Simulation summary

BaNi2P2 (I4/mmm, No. 139) (under an applied pressure of 1.5 GPa) was studied in r2SCAN (remark: without LO-TO splitting), where its maximum zone-center phonon frequency (no LO-TO splitting) equals 341 cm⁻¹.
Within r2SCAN, BaCaO6RaSe (F-43m, No. 216) is found to have a static dielectric constant ε0 of 15.
Within r2SCAN+rVV10, As2Ge2Te5 (P-3m1, No. 164) (ε_[11-20] = -0.75%, uniaxial) is found to have a strain energy Es of 0.392 meV/atom and a σ (uniaxial, tension positive) of -0.612 GPa.
Within PET-OMat-S+D3(BJ) (machine-learned potential), MoS4W (P-6m2, No. 187) ((0001)-plane biaxial strain: +4.5%) is found to have a strain energy Es of 56.25 meV/atom and a mean in-plane stress (negative in compression) of 10.85 GPa.
Within PBEsol, Cd2Mg4Se5Te (P1, No. 1) (+2% strain along [001], no Poisson relaxation) is found to have a theoretical smallest valence-to-conduction band gap at the same k-point of 1.498 eV.
In the lab, Hg3Te2Cl2 (I213) shows a refractive index of 2.68 (at 700 nm, measured dispersion). Within AM05, Hg3Te2Cl2 (I213) is found to have a mean electronic dielectric constant ε∞ of 6.975, a zero-frequency electronic refractive index (directional average) of 2.641 and a birefringence n∥ − n⊥ relative to the optic axis of 0.000.
When Ga2O3 (C2/m) is measured, the band gap is 4.6 eV (β). β-Ga2O3 (C2/m) was studied in DD-RSH-CAM, where its theoretical bandgap equals 5.9 eV.
Br3Te (Cm, No. 8) (under an applied pressure of 2 GPa) was studied in HSE06+D3, where its V/N equals 31 Å3/atom.
F4Pb (I41/amd, No. 141) was studied in HSE06, where its theoretical smallest valence-to-conduction band gap at the same k-point equals 3.528 eV.
Within r2SCAN, Co3Fe2Si (P-3m1, No. 164) is found to have a lowest zone-center optical phonon frequency (negative if imaginary) of 207.9 cm⁻¹.
Within HSE06, La3SSc (Pm-3m, No. 221) is found to have a Hill shear modulus of 27.61 GPa, an E_VRH of 69.85 GPa, an elastic stiffness coefficient c11 of 108.0 GPa, an elastic stiffness coefficient c12 of 20.28 GPa, an elastic stiffness coefficient c44 of 20.06 GPa and an isotropic Poisson ratio (VRH) of 0.265.
Within MS2, CuRh3 (P4/mmm, No. 123) is found to have a mean density of states in a window of roughly ±0.2 eV centred on EF of 0.946 states/eV per atom and a Fermi-surface average of vF of 4.058 10⁵ m/s.
B2InP2Sb (P3m1, No. 156) was studied in PBEsol+D3(BJ), where its formation energy per atom equals 0.2 eV atom⁻¹.
Within HISS, Ga3SiSr (I4mm, No. 107) (constrained to the SrAl3Si lattice) is found to have a theoretical bandgap of 0.0 eV.
Mg2S2Se3Zn3 (R3m, No. 160) was studied in r2SCAN, where its lowest zone-center optical phonon frequency (negative if imaginary) equals 37.84 cm⁻¹.
Within PET-OMat-S (machine-learned potential), AgSbS (Pnma) is found to have a V/N of 28 Å3/atom.